Benchmark for LuOs3B2 (P6/mmm)

Volume: lab: 13.16 Å³/atom (diffraction) | calculated: PET-MAD-S 1.6 (machine-learned potential) 13.07 Å³/atom; DFT-PBE 13.31 Å³/atom; DFT-r2SCAN 13.1 Å³/atom; DFT-PBEsol 12.95 Å³/atom; CHGNet 0.3.0 (machine-learned potential) 13.31 Å³/atom
Debye temperature: lab: 355 K (polycrystal, calorimetric, T^3 term of normal-state heat capacity); 316.2 K (polycrystal, calorimetric, T^3 term of heat capacity below 5 K in 3 T) | calculated: DFT-r2SCAN 408 K
Band gap: lab: 0 eV (CaCu5 type, a metal, no gap) | calculated: DFT-PBE 0.00 eV; DFT-r2SCAN 0.00 eV; DFT-PBEsol 0.00 eV; r2SCAN+SOC 0.00 eV; PW91 0.00 eV
Lattice constant a: lab: 5.449 Å (polycrystal, 295 K, powder XRD); 5.457 Å (hexagonal CeCo3B2 type); 5.456 Å (polycrystal, powder XRD); 5.461 Å (polycrystal, powder XRD) | calculated: DFT-PBEsol 5.472 Å; DFT-r2SCAN 5.49 Å
Lattice constant c: lab: 3.052 Å (hexagonal CeCo3B2 type); 3.07 Å (polycrystal, powder XRD); 3.064 Å (polycrystal, powder XRD) | calculated: DFT-PBEsol 2.996 Å; DFT-r2SCAN 3.012 Å